1. cubic HgAg3 in Pm-3m, no. 221, lattice parameters set to HgTi3 values: GGA-PBEsol density of electronic states g(E) within roughly 0.2 eV on either side of the Fermi level 0.247 states/eV per atom, ⟨v_F⟩ 13.33 10⁵ m/s
2. cubic SnO2 in Fd-3m, no. 227: GW (G0W0@PBE) theoretical smallest direct gap 4.019 eV [measured: SnO2 (rutile, P42/mnm): band gap 3.5 eV]
3. cubic ZrO2 in Fm-3m, no. 225: BLYP harmonic mean of the directional hole effective masses 0.714 m_0
4. RuNi2Cu2 in I4/mmm: GGA-PBEsol magnetic moment 0.23 μ_B/atom
5. tetragonal Bi2MnFeO6 in P4/mmm, no. 123: CHGNet 0.3.0 (machine-learned potential) V/N 12.1 Å^3/atom
6. ZrHfO4 in P-4m2, at 9 GPa: r²SCAN average electron effective mass 0.85 m_0
7. SmCrB4 in Pbam: GGA-PBE V/N 10.2 Å^3/atom
8. orthorhombic ordered Ga0.8Al0.2As0.8Sb0.2 in Imm2, no. 44, under uniaxial strain of -1.2% in the [001] direction: GGA-PBE maximum distance from Sb to its first-shell neighbors 2.625 Å, mean transverse normal strain 0.370 %
9. ordered InSe0.75S0.25, two-dimensional crystal: GGA-PBE (remark: doubtful) ionization potential 6.06 eV
10. tetragonal AuBiO2 in P4mm, no. 99: GGA-PBE unit-cell parameter a 4.075 Å, ρ_calc 11.01 g/cc, nearest-neighbor distance averaged over all atoms 2.313 Å
11. trigonal MnVAsSb in P3m1, no. 156, 4 GPa: GGA-PBEsol theoretical energy gap 0.00 eV
12. orthorhombic AgNiCu2Al4 in Pmmm, no. 47, (001) biaxial strain, ε = +1.5%: GGA-PBE theoretical energy gap 0.00 eV
13. Ga2S3 in R-3c: PBEsol+D3(BJ) (remark: doubtful: it includes the strain energy of another functional's geometry) E_form -0.73 eV atom⁻¹ [measured: Ga2S3 (Cc): formation enthalpy -516 kJ/mol, or -1.07 eV/atom (298 K, thermochemical tables)]
14. monoclinic W2Mo5 in C2/m, no. 12: GGA-PBEsol density of electronic states g(E) within roughly 0.2 eV on either side of the Fermi level 0.569 states/eV per atom
15. Nb2ZrO6 in Immm: GGA-PBE ρ_calc 6.453 g/cc, nearest-neighbor distance averaged over all atoms 2.168 Å, unit-cell parameter a 3.577 Å, lattice parameter b 5.025 Å, c 10.68 Å, mean bond length between the Nb site and its 8 nearest neighbours 2.170 Å
16. tetragonal Mn2FeCo in P4mm, no. 99, (110) biaxial strain, ε = -1.5%: GGA-PBE unit-cell parameter a 2.807 Å, c 5.692 Å, ρ_calc 8.319 g/cc, nearest-neighbor distance averaged over all atoms 2.405 Å, minimum distance from Mn to its nearest neighbors 2.408 Å, maximum distance from Mn to its first-shell neighbors 2.489 Å
17. Ir4GeSi3 in R3, on the lattice of Co4GeSi3: LDA (remark: doubtful) density of electronic states g(E) within roughly 0.2 eV on either side of the Fermi level 0.066 states/eV per atom
18. orthorhombic Ni2InBi in Pmn21, no. 31, under uniaxial strain of +3.6% in the [010] direction: GGA-PBEsol maximum distance from Ni to its first-shell neighbors 2.893 Å, mean transverse normal strain -1.270 %
19. Sn5Ge11 in Pmm2: GGA-PBEsol V/N 26.4 Å^3/atom
20. InSbO2S2 in Cmmm: SCAN (remark: doubtful) density of electronic states g(E) within roughly 0.2 eV on either side of the Fermi level 0.023 states/eV per atom
21. tetragonal AlNbO4 in P-4m2, no. 115: GGA-PBE theoretical smallest direct gap 2.091 eV
22. half-Heusler TiCoSb in F-43m, no. 216: revPBE V/N 17.4 Å^3/atom
23. tetragonal ScGeGaTe4 in I-4m2, no. 119: GGA-PBEsol V/N 27.3 Å^3/atom
24. orthorhombic YScInN3 in Cmmm, no. 65: GGA-PBEsol unit-cell parameter a 4.684 Å, lattice parameter b 14.02 Å, c 4.668 Å, ρ_calc 6.299 g/cc, nearest-neighbor distance averaged over all atoms 2.287 Å
25. rhombohedral ordered Cd0.4Zn0.6S0.6Se0.4 in R3m, no. 160: Stillinger-Weber (force field) K_0 74 GPa
26. LaFeO3 in Pm-3m, at 3 GPa: GGA-PBEsol V/N 10.9 Å^3/atom [measured: LaFeO3 (Pnma) at ambient pressure: volume 12.14 Å³/atom (275 K, diffraction)]
27. tetragonal Ba2BiTaO6 in P4/mmm, no. 123: r²SCAN (remark: doubtful: it includes the strain energy of another functional's geometry) E_form -2.61 eV atom⁻¹
28. Ag3Bi in P-6m2: GGA-PBEsol density of electronic states g(E) within roughly 0.2 eV on either side of the Fermi level 0.361 states/eV per atom, ⟨v_F⟩ 9.168 10⁵ m/s, ΔE (vs. Pm-3m phase) 125.9 meV/atom
29. tetragonal SrLaGaO4 in I4mm, no. 107, (100) biaxial strain, ε = -1%: GGA-PBEsol c 12.36 Å, ρ_calc 6.569 g/cc, nearest-neighbor distance averaged over all atoms 2.088 Å, minimum distance from O to its nearest neighbors 1.906 Å, maximum distance from O to its first-shell neighbors 2.385 Å, out-of-plane strain normal to (100) 0.847 % [measured: unstrained SrLaGaO4 (K2NiF4 type, I4/mmm): density 6.388 g/cm³]
30. Sr2TiMnO6 in P4/mmm, at 8 GPa: HSE (remark: not the ground state) magnetic moment 0.30 μ_B/atom
31. orthorhombic Sn2CSi5 in Cmm2, no. 35, 4 GPa: PET-OMat-S (machine-learned potential) V/N 19.8 Å^3/atom
32. WTaGe2Si2 in P4mm: PET-MAD-S 1.6 (machine-learned potential) (remark: without LO-TO splitting) highest phonon wavenumber at q = 0 (without LO–TO splitting) 336 cm^-1